r2SCAN predicts that a boron-for-carbon substitution (next to 3 Nb and 3 Ta) in C4 Nb2 Ta1 V1 (space group No. 166) (1-in-16 replacement) has an a of 3.127 angstrom, a c-axis lattice parameter of 30.39 angstrom, an average of the 6 shortest interatomic distances from the doping site of 2.243 angstrom and a volume change per atom of 0.592 %. Experimentally, As1 Ca1 (P-62m) has a = 7.858, c = 5.921 Å (diffraction). r2SCAN gives As1 Ca1 (space group No. 189) an a of 7.871 angstrom, a c-axis lattice parameter of 5.926 angstrom, a calculated density of 3.604 g/cm3, a mean NN distance of 2.773 angstrom and a minimum atomic pair distance r_min of 2.501 angstrom. r2SCAN gives CoPtCu4 (space group P-3m1) an a of 2.604 angstrom, a c-axis lattice parameter of 12.57 angstrom, a calculated density of 11.44 g/cm3, a mean NN distance of 2.534 angstrom and a minimum atomic pair distance r_min of 2.516 angstrom. r2SCAN gives a silicon-for-phosphorus substitution in Fe1 P1 S1 (space group No. 14) (Si doping level: 12.5%) an a of 5.522 angstrom, a cell length b of 5.507 angstrom, a c-axis lattice parameter of 5.557 angstrom, an average of the 4 shortest interatomic distances from the doping site of 2.304 angstrom and a volume change per atom of 0.915 %.